Simulation summary

compound	symmetry	system	theory	remark	result	measured
In$_{3}$AsSb$_{2}$	No. 119	-	PBEsol	-	cell parameter a 4.520 Å; unit cell dimension c 19.07 Å; ρ$_{calc}$ 5.652 g/cm3; mean NN distance 2.743 Å; shortest As–X distance (X in the first shell) 2.683 Å; longest As bond length in the first coordination shell 2.683 Å	-
InSbSeTe$_{2}$	No. 44	+1.2% isotropic strain within the (001) plane	PBEsol	-	cell parameter a 4.312 Å; cell length b 6.127 Å; unit cell dimension c 21.80 Å; ρ$_{calc}$ 6.581 g/cm3; mean NN distance 2.979 Å; shortest In–X distance (X in the first shell) 2.956 Å	-
GeIn$_{3}$SbSe$_{7}$	No. 156	-1.5% isotropic strain within the (0001) plane	rVV10	-	cell parameter a 4.015 Å; unit cell dimension c 22.41 Å; ρ$_{calc}$ 5.794 g/cm3; mean NN distance 2.777 Å; shortest Ge–X distance (X in the first shell) 2.839 Å; longest Ge bond length in the first coordination shell 2.856 Å	-
Mo$_{2}$As$_{2}$O	No. 166	-	r2SCAN	-	cell parameter a 4.247 Å; unit cell dimension c 19.19 Å; ρ$_{calc}$ 5.946 g/cm3; mean NN distance 2.115 Å; shortest O–X distance (X in the first shell) 1.890 Å; longest O bond length in the first coordination shell 1.890 Å	-
Pd$_{2}$Ge	No. 194	-	PBEsol	-	cell parameter a 4.269 Å; unit cell dimension c 5.564 Å; ρ$_{calc}$ 10.80 g/cm3; mean NN distance 2.570 Å; shortest Ge–X distance (X in the first shell) 2.465 Å; longest Ge bond length in the first coordination shell 2.830 Å	Pd2Ge (Fe2P type, P-62m): density = 10.69 g/cm³ (X-ray density)
SmMn$_{2}$Si$_{2}$	No. 139	-	PBEsol	-	cell parameter a 3.878 Å; unit cell dimension c 10.40 Å; ρ$_{calc}$ 6.719 g/cm3; mean NN distance 2.479 Å; shortest Mn–X distance (X in the first shell) 2.342 Å; longest Mn bond length in the first coordination shell 2.342 Å	a = 3.99, c = 10.509 Å (ThCr2Si2 type, polycrystal, X-ray diffraction)
Ba$_{4}$MoMn$_{3}$O$_{12}$	No. 229	-	PBE+U	-	cell parameter a 8.090 Å	-
ordered Ba$_{0.5}$Sr$_{0.5}$TiO$_{3}$	No. 44	-	PBEsol	-	cell parameter a 5.595 Å; cell length b 7.864 Å; unit cell dimension c 5.609 Å; ρ$_{calc}$ 5.607 g/cm3; mean NN distance 2.068 Å	-
ZrV2SSe5	P3m1	-1.2% biaxial strain in the (0001) plane	PBE+D3(BJ)	-	cell parameter a 3.432 Å; unit cell dimension c 17.54 Å; ρ$_{calc}$ 5.756 g/cm3; mean NN distance 2.518 Å; shortest Se–X distance (X in the first shell) 2.499 Å; longest Se bond length in the first coordination shell 2.649 Å	-
ScIrCo	No. 62	-	PBE	-	cell parameter a 6.646 Å; cell length b 3.979 Å; unit cell dimension c 7.277 Å	-
ordered Sr$_{0.5}$Ca$_{0.5}$RuO$_{3}$	No. 123	at p = 4 GPa	PBEsol	-	cell parameter a 3.864 Å; unit cell dimension c 7.724 Å; ρ$_{calc}$ 6.132 g/cm3; mean NN distance 2.085 Å; shortest O–X distance (X in the first shell) 1.917 Å; longest O bond length in the first coordination shell 1.945 Å	-
LiLa2RuO6	P21/c	-0.75% uniaxial strain along [010]	PBE	not the ground state	cell parameter a 5.573 Å; cell length b 5.736 Å; unit cell dimension c 9.644 Å; ρ$_{calc}$ 6.351 g/cm3; mean NN distance 2.071 Å; shortest Ru–X distance (X in the first shell) 1.968 Å	LiLa2RuO6 (P21/c): a = 5.556, b = 5.598 Å (powder, 300 K, neutron diffraction, on the paper's own axes)
ordered GeS$_{0.5}$Te$_{0.5}$	No. 6	-1.6% isotropic strain within the (001) plane	PBE	-	cell parameter a 4.281 Å; cell length b 3.942 Å; unit cell dimension c 5.975 Å; ρ$_{calc}$ 5.037 g/cm3; mean NN distance 2.564 Å; shortest Ge–X distance (X in the first shell) 2.446 Å	-
ordered W$_{0.5}$Mo$_{0.5}$Se$_{1.5}$Te$_{0.5}$	No. 156	-	PBE+D3(BJ)	-	cell parameter a 3.327 Å; unit cell dimension c 13.00 Å; ρ$_{calc}$ 8.588 g/cm3; mean NN distance 2.563 Å	-
Fe$_{2}$CoPtNi$_{4}$	No. 25	-	PBEsol	-	cell parameter a 3.562 Å; cell length b 3.606 Å; unit cell dimension c 7.020 Å; ρ$_{calc}$ 11.06 g/cm3; mean NN distance 2.468 Å; shortest Pt–X distance (X in the first shell) 2.535 Å	-
Ta$_{2}$Ni$_{2}$Ga	No. 127	-	PBE	-	cell parameter a 6.533 Å; unit cell dimension c 3.427 Å	-
CdPbP$_{2}$	No. 115	at p = 2 GPa	PBE	-	cell parameter a 4.240 Å; unit cell dimension c 5.975 Å; ρ$_{calc}$ 5.898 g/cm3; mean NN distance 2.573 Å	-
GeSb2Se4	R-3m	-	PBEsol	-	cell parameter a 3.856 Å; unit cell dimension c 38.21 Å; ρ$_{calc}$ 6.401 g/cm3; mean NN distance 2.750 Å; shortest Sb–X distance (X in the first shell) 2.802 Å; longest Sb bond length in the first coordination shell 2.802 Å	-
BaCaHf2O6	P4/mmm	-	PBE	-	cell parameter a 5.886 Å; unit cell dimension c 4.157 Å; ρ$_{calc}$ 7.269 g/cm3; mean NN distance 2.250 Å	-
cesium silver indium chloride double perovskite	No. 225	-	PBEsol	-	cell parameter a 10.38 Å; ρ$_{calc}$ 4.163 g/cm3; mean NN distance 2.772 Å; shortest Ag–X distance (X in the first shell) 2.658 Å; longest Ag bond length in the first coordination shell 2.658 Å	a = 10.469 Å (213 K, diffraction)
MgZnO2	P-6m2	-	PBE	-	cell parameter a 3.511 Å; unit cell dimension c 4.346 Å; ρ$_{calc}$ 4.356 g/cm3; mean NN distance 2.027 Å	-
ordered W$_{0.75}$Mo$_{0.25}$Te$_{0.25}$Se$_{1.75}$	No. 6	+1.5% isotropic strain within the (001) plane	PBE+D3(BJ)	-	cell parameter a 6.069 Å; cell length b 3.348 Å; unit cell dimension c 12.58 Å; ρ$_{calc}$ 8.630 g/cm3; mean NN distance 2.566 Å; shortest Se–X distance (X in the first shell) 2.508 Å	-
FeMnCdPb	No. 99	at p = 3 GPa	PBEsol	-	cell parameter a 3.363 Å; unit cell dimension c 5.945 Å; ρ$_{calc}$ 10.63 g/cm3; mean NN distance 2.781 Å; shortest Pb–X distance (X in the first shell) 2.799 Å; longest Pb bond length in the first coordination shell 3.363 Å	-
GeBi2Sb2Te7	P-3m1	-	rev-vdW-DF2	-	cell parameter a 4.347 Å; unit cell dimension c 23.76 Å; ρ$_{calc}$ 6.947 g/cm3; mean NN distance 3.060 Å; shortest Te–X distance (X in the first shell) 3.011 Å; longest Te bond length in the first coordination shell 3.255 Å	-
InGaAlN$_{3}$	No. 156	-	PBEsol	-	cell parameter a 3.266 Å; unit cell dimension c 16.08 Å; ρ$_{calc}$ 5.668 g/cm3; mean NN distance 1.947 Å; shortest Ga–X distance (X in the first shell) 1.921 Å; longest Ga bond length in the first coordination shell 1.986 Å	-
tetragonal tungsten trioxide	No. 129	[001] axis strained uniaxially by +1.5%	PBEsol	-	cell parameter a 5.324 Å; unit cell dimension c 3.972 Å; ρ$_{calc}$ 6.839 g/cm3; mean NN distance 1.833 Å; shortest O–X distance (X in the first shell) 1.765 Å; longest O bond length in the first coordination shell 1.900 Å	unstrained WO3 (P21/c): density = 7.16 g/cm³; unstrained WO3 (α (tetragonal), P4/nmm): a = 5.25, c = 3.915 Å (phase stable 720 to 900 C)
HfZrSi2O8	I-4	-2% uniaxial strain along [001]	PBEsol	-	cell parameter a 4.752 Å; unit cell dimension c 10.23 Å; ρ$_{calc}$ 6.529 g/cm3; mean NN distance 1.739 Å; shortest Si–X distance (X in the first shell) 1.657 Å; longest Si bond length in the first coordination shell 1.658 Å	-
Pb2FeNbO6	P4/mmm	-	PBEsol	-	cell parameter a 3.951 Å; unit cell dimension c 7.938 Å; ρ$_{calc}$ 8.832 g/cm3; mean NN distance 2.104 Å	PbNb0.5Fe0.5O3 (alloy, rhombohedral perovskite, R3m): density = 8.47 g/cm³ (ceramic, 298 K, X-ray density, X-ray diffraction)
MgCdPI	No. 156	-	PBE+D3(BJ)	-	cell parameter a 4.346 Å; unit cell dimension c 7.462 Å; ρ$_{calc}$ 4.009 g/cm3; mean NN distance 2.560 Å; shortest P–X distance (X in the first shell) 2.407 Å; longest P bond length in the first coordination shell 2.511 Å	-
A-type Lu2O3	P-3m1	-1.5% biaxial strain in the (0001) plane	PBEsol	-	cell parameter a 3.510 Å; unit cell dimension c 5.815 Å; ρ$_{calc}$ 10.65 g/cm3; mean NN distance 2.195 Å; shortest Lu–X distance (X in the first shell) 2.122 Å; longest Lu bond length in the first coordination shell 2.487 Å	unstrained Lu2O3 (Ia-3): density = 9.41 g/cm³
Cd$_{2}$ZnS$_{2}$Se	No. 44	[100] axis strained uniaxially by +3%	PBEsol	-	cell parameter a 4.191 Å; cell length b 12.17 Å; unit cell dimension c 5.670 Å; ρ$_{calc}$ 4.975 g/cm3; mean NN distance 2.416 Å; shortest Zn–X distance (X in the first shell) 2.319 Å	-
ordered Mg$_{0.5}$Zn$_{0.5}$Bi$_{2}$O$_{6}$	No. 6	-0.8% isotropic strain within the (001) plane	PBEsol	-	cell parameter a 5.301 Å; cell length b 7.791 Å; unit cell dimension c 5.755 Å; ρ$_{calc}$ 7.808 g/cm3; mean NN distance 2.081 Å; shortest Bi–X distance (X in the first shell) 2.076 Å	-